First-principles data

| Formula | Symmetry | System | observed | Theory | Remark | Result |
|---|---|---|---|---|---|---|
| GdNi | Cmcm, orthorhombic | - | - | r²SCAN | - | bulk modulus B0 75 GPa |
| LaPd3S4 | Pm-3n | - | - | r²SCAN | - | density 6.29 g/cc; energy relative to competing phases -40 meV per atom; atomization energy per atom 4.63 eV atom⁻¹; density of states at the Fermi level 0.44 per eV per atom |
| α-Bi2O3 | P21/c | (11-1) surface | - | r²SCAN | - | surface energy per unit area 0.35 J/m² |
| Cu2ZnSiTe4 | I-4, tetragonal | - | - | r²SCAN | - | ε∞ (r2SCAN) 10.97 |
| cubic BaZrO3 | - | - | volume = 14.73 Å³/atom (diffraction) | B3LYP | - | volume per atom 15.2 A^3/atom |
| (101) ThCu4Al8 surface | I4/mmm, tetragonal | - | - | r²SCAN | - | surface energy per unit area 1.21 J/m² |
| RhCuGa2 | Cmme, orthorhombic | - | - | r²SCAN | - | electrical resistivity of a square nanowire 8 nm wide at 300 K (r2SCAN, with any SOC correction) 61.6 micro-ohm cm; electron momentum relaxation time at 300 K (Drude model) 38.08 fs; electrical resistivity due to phonon scattering at 77 K in the Ziman approximation, using r2SCAN with any correction for spin-orbit interaction 3.79 micro-ohm cm; unscreened plasma frequency ωp from the r²SCAN functional 2.27 eV; temperature coefficient of the phonon-limited resistivity at 300 K (r2SCAN, with any spin-orbit correction) 0.363 % per K; resistivity anisotropy ρ_max/ρ_min (r2SCAN, with any spin-orbit correction) 1.57 |
| IrVO5 | C2/c, monoclinic | - | - | r2SCANh | - | calculated smallest direct band-gap energy Eg,dir 1.02 eV; density 5.88 g/cc; energy relative to competing phases 82 meV per atom |
| MgZnS2 | P-4m2, tetragonal | - | - | at 0 K, r2SCAN | - | maximum rij^S 0.95 pm/V; max. n³r^S/ε (ε parallel to the field) 1.28 pm/V; clamped (n³r)_max 9.2 pm/V |
| Ti4NbIn3 | P4/mmm, tetragonal | - | - | r²SCAN | - | current spin polarization (I_maj − I_min)/(I_maj + I_min) 0.00 %; smallest principal plasma frequency 1.88 eV; highest Drude plasma frequency along any direction 2.20 eV; ρλ 33.4 10⁻¹⁶ Ω m²; resistivity × electron MFP, best axis 27.0 10⁻¹⁶ Ω m²; ρλ along the worst axis 37.9 10⁻¹⁶ Ω m² |
| (001) Er2PtAu surface | Pmc21, orthorhombic | - | - | r²SCAN | - | surface energy per unit area 1.30 J/m² |
| YSb3Se6 | P21/m, monoclinic | temperature: 300 | - | r2SCAN+rVV10 | - | κph ∥ c (300 K, BTE, r2SCAN) 0.65 W/m-K |
| DyCdGa | P-62m, hexagonal | - | - | r²SCAN | 4f levels left out | calculated E_gap 0.00 eV |
| KCuS | Pnma, orthorhombic | - | - | r2SCAN's bands fitted to HSE06's (with spin-orbit coupling) | - | Eg used (HSE06+SOC) 3.07 eV |
| CaPdIn4 | Cmcm, orthorhombic | - | - | r²SCAN | - | volume per atom 23.6 A^3/atom |
| chalcopyrite MgSiAs2 | I-42d, tetragonal | - | - | Boltzmann equation in r2SCAN+rVV10 | - | off-diagonal share of the phonon thermal conductivity at 300 K (r2SCAN including dispersion interactions) 0.67 %; κL anisotropy (max/min) at 300 K from the r²SCAN phonon BTE 1.01; lowest directional κL at 300 K (r2SCAN, phonon BTE) 19.67 W/m-K; mean fractional phonon linewidth ⟨Γ/ω⟩ at T = 300 K from vdW-corrected r²SCAN 0.5 %; average lattice thermal conductivity at 300 K from the Boltzmann transport equation with r2SCAN 19.72 W/m-K |
| PtPb2 | Fm-3m, cubic | - | - | r²SCAN | - | formation enthalpy -0.23 eV atom⁻¹ |
| CuMg2InSe4 | Cm | - | - | r2SCANh | - | formation enthalpy -1.03 eV atom⁻¹ |
| (101) BaSr2Au2 surface | P21/m, monoclinic | - | - | r²SCAN | - | vacuum work function 2.58 eV |
| Sn8Te7Se | R3m, rhombohedral | - | - | r²SCAN | - | shear elastic modulus 21 GPa; modulus of elasticity in tension 51 GPa |
| Ti3Tl | I4/mmm | - | - | r²SCAN | - | root mean square Fermi velocity 2.60 10⁵ m/s; a-axis plasma frequency 2.60 eV; ħω_p,b 2.60 eV; c-axis plasma frequency 1.65 eV |
| ZnInGaO4 | R3m, rhombohedral | - | - | HSE06 | - | net spin moment 0.00 μB/atom |
| Cu2GaBS4 | I-4 | - | - | r2SCAN+rVV10 | - | density 4.33 g/cc; energy relative to competing phases 9 meV per atom; atomization energy per atom 4.32 eV atom⁻¹ |
| V8Sn | I4/mmm, tetragonal | - | - | r2SCAN+rVV10 | - | density 6.88 g/cc; energy relative to competing phases 29 meV per atom; atomization energy per atom 4.78 eV atom⁻¹; density of states at the Fermi level 1.10 per eV per atom |
| CuMg2GaSe4 | I-42m | - | - | DD-r2SCANH with spin-orbit coupling | - | calculated E_gap 2.55 eV |
| Lu2UO6 | Immm, orthorhombic | - | - | Boltzmann equation in r2SCAN | - | r2SCAN BTE coherent share of κ_lat at 300 K 9.01 %; maximum-to-minimum directional phonon thermal conductivity ratio at 300 K from the r²SCAN functional 1.04; lattice thermal conductivity along the least conductive direction at 300 K (r2SCAN) 8.14 W/m-K; mode-averaged phonon linewidth normalized by frequency at 300 K with the r2SCAN meta-GGA 3.1 %; average lattice thermal conductivity at 300 K from the Boltzmann transport equation with r2SCAN 8.27 W/m-K |
| tetragonal spinel MgMn2O4 | - | - | MgMn2O4 (phase not stated): saturation moment per atom = 0.029 μB (4.2 K, approximate) | r²SCAN | - | largest atomic magnetic moment 3.24 μ_B; magnetization 0.00 T; FM stabilisation energy against the most favourable competing order -70 meV per magnetic atom |
| CsCrN2 | Fd-3m, cubic | - | - | r²SCAN | - | volume per atom 17.2 A^3/atom |
| HgCdPCl | Pna21 | - | - | r2SCAN+rVV10 | - | net spin moment 0.00 μB/atom |
| La4Si2I3 | P-3m1, trigonal | - | - | r²SCAN | - | electron–phonon coupling constant times mean square phonon energy 76.9 meV²; Allen-Dynes logarithmic average frequency ωln calculated with the r2SCAN functional 11.8 meV |
| (103) MgAl2SiN4 surface | I-42m, tetragonal | - | - | r²SCAN | - | surface energy per unit area 2.90 J/m² |
| NaSrHfTaO6 | Pc, monoclinic | - | - | r²SCAN | - | density 7.34 g/cc; energy relative to competing phases -3 meV per atom; atomization energy per atom 6.70 eV atom⁻¹ |